At the DFT-r2SCAN level, Li2CdO2 (P-3m1) shows an E_form of -1.70 eV atom⁻¹.
At the DFT-r2SCAN level, Cu3Ta (P4/mmm, #123) shows an E_form of 0.09 eV atom⁻¹.
According to DFT-r2SCAN, AlFe (P4/mmm, #123) has an E_form of -0.20 eV atom⁻¹. In the lab, AlFe (Pm-3m) shows a formation enthalpy of -50 kJ/mol (thermochemical measurement).
At the DFT-r2SCAN level, MnCo3B4 (Pm) shows an E_form of -0.28 eV atom⁻¹.